CdAuNi₂ (P4/mmm), under uniaxial strain of +0.5% in the [100] direction by BEEF-vdW => average volume per atom 15.2 Å³ per atom
BiSbF6 (Amm2) by DFT-LDA => average volume per atom 13.0 Å³ per atom
GeNbSi2C3Sn (Cm) by r²SCAN+SOC => average volume per atom 15.3 Å³ per atom
AlNiMn (P4/nmm) by DFT (r2SCAN) => average volume per atom 11.3 Å³ per atom
Al₃Ga₂P₅ (Cm) by hybrid DFT (HSE06) => average volume per atom 20.5 Å³ per atom
MnCoZn4 (P4/mmm) by PET-OMat-S (machine-learned potential) => average volume per atom 13.4 Å³ per atom
Ir₅V (P4/mmm) by MACE-MPA-0 (machine-learned potential) => average volume per atom 14.3 Å³ per atom
Al2GaN3 (R3) by DFT (PBEsol) => average volume per atom 10.8 Å³ per atom
PdPt₄La (F4̄3m) by revTPSS => average volume per atom 17.8 Å³ per atom
Mg₃Ba₂Ge (R3̄m) by DFT (r2SCAN) => average volume per atom 30.1 Å³ per atom
AuAg₂Y₂Ca (I4mm) by HISS => average volume per atom 24.5 Å³ per atom
molybdenum diarsenide (C2/m) by DFT-LDA => average volume per atom 16.3 Å³ per atom [measured: MoAs2 (C2): volume 16.77 Å³/atom (diffraction)]
SnSiO₄ (Cmmm), +1% equibiaxial strain in (010) by WC => average volume per atom 10.3 Å³ per atom
B₃Al₂P₂Sb₃ (R3m) by r²SCAN+SOC => average volume per atom 19.2 Å³ per atom
VZrGe (I4/mmm) by DFT (PBEsol) => average volume per atom 16.5 Å³ per atom
MoSe3 (Im-3) by PET-OMAD-S (machine-learned potential) => average volume per atom 21.2 Å³ per atom